First-principles data

We ran PET-OMAD-S (machine-learned potential) on Al1 Mg4 Sn1 in No. 123 and found that its bulk modulus is 40 GPa.
We ran DFT-r2SCAN on Cu2 Ta1 Ti3 V2 in No. 25 and found that its crystal density is 7.863 g cm⁻³, its mean NN distance is 2.492 angstrom, its lattice constant a is 4.851 angstrom, its b is 4.871 angstrom, its cell parameter along the c axis is 4.947 angstrom and its average nearest-neighbor distance around Ti (CN = 14) is 2.843 angstrom.
When Ba1 I1 O6 Rh1 in No. 149 (+2.25% shear strain between [11-20] and [0001]) is calculated with SCAN+rVV10, the strain energy per atom is 0.925 meV per atom and the τ is 0.852 GPa.
We ran revTPSS on KAlS2 in I-4m2 and found that its volume per atom is 22.8 Å³/atom.
In the lab, In2S3 (β, I41/amd) shows a smallest direct gap of 2.03 eV (300 K, optical). When In2S3 in R-3c is calculated with GW (G0W0@LDA), the calculated lowest direct bandgap is 1.414 eV.
We ran LAK on Al1 As4 B1 Ga1 In1 in No. 6 (remark: doubtful: it includes the strain energy of another functional's geometry) and found that its formation energy per atom is -0.19 eV/atom.
We ran DFT-PBEsol on Co1 Li1 O2 in No. 59 and found that its electronic density of states near the Fermi level (within about 0.4 eV) is 0.426 states/eV per atom and its highest Γ-point phonon frequency of the simulation cell is 627.6 cm⁻¹.
When Se1 Sn3 Te5 in No. 146 is calculated with rVV10, the bulk modulus is 43 GPa.
We ran DFT-PBEsol on Cd1 P1 Pd5 in No. 123 and found that its formation energy per atom is -0.49 eV/atom.
We ran DFT-HSE06 on Cd1 Mg1 Zr1 in No. 129 (remark: doubtful: it includes the strain energy of another functional's geometry) and found that its formation energy per atom is -0.11 eV/atom.
When YRuAl in P-6m2 is calculated with WC, the electronic density of states near the Fermi level (within about 0.2 eV) is 0.651 states/eV per atom and the mean Fermi velocity ⟨vF⟩ is 4.570 10⁵ m/s.
We ran DFT-r2SCAN on Al4 Ga1 P1 Sb4 in No. 160 (+1% biaxial strain in the (0001) plane) and found that its calculated band gap Eg is 0.49 eV.
When O4 Si1 Ti1 in No. 119 is calculated with RPA@r2SCAN, the formation energy per atom is -2.97 eV/atom.
When unstrained O5 Ta2 (Pmmm) is measured, the volume is 12.73 Å³/atom (diffraction). We ran GAM on O5 Ta2 in No. 59 (+3% uniaxial strain along [010]) and found that its volume per atom is 14.4 Å³/atom.
We ran rMGGAC on MgZrIrNi in F-43m and found that its electronic density of states near the Fermi level (within about 0.2 eV) is 0.629 states/eV per atom and its mean Fermi velocity ⟨vF⟩ is 4.519 10⁵ m/s.
We ran DFT-PBEsol on Al1 Au5 in No. 123 and found that its formation energy per atom is -0.16 eV/atom.